r²SCAN+D3(BJ) gives SiSTe in R-3m ((0001) in-plane biaxial strain of -0.75%) a density of states within about 0.2 eV of the Fermi energy of 0.312 states/eV per atom, a strain energy of 1.508 meV/atom and an average in-plane stress (tensile positive) of -1.357 GPa.

HSE06 gives Sc2In2S in R-3m (-1.5% uniaxial strain along [11-20]) a density of states within about 0.2 eV of the Fermi energy of 0.491 states/eV per atom, a strain energy of 1.421 meV/atom and a σ (uniaxial, tension positive) of -1.310 GPa.

WC gives FeAl in Cmcm a density of states within about 0.2 eV of the Fermi energy of 0.595 states/eV per atom, an average band velocity magnitude at EF of 3.412 10⁵ m/s, a spin polarisation in the vicinity of the Fermi level of -32.27 % and a maximum atom-resolved spin moment of 1.796 μ_B. As measured, FeAl (Pm-3m) has an ordered moment of 0 μB (for Fe).

v2-sregTM gives RuCoPbO₆ in P312 (at a pressure of 8 GPa) a density of states within about 0.2 eV of the Fermi energy of 0.443 states/eV per atom, a spin polarisation in the vicinity of the Fermi level of 27.34 % and a maximum atom-resolved spin moment of 1.628 μ_B.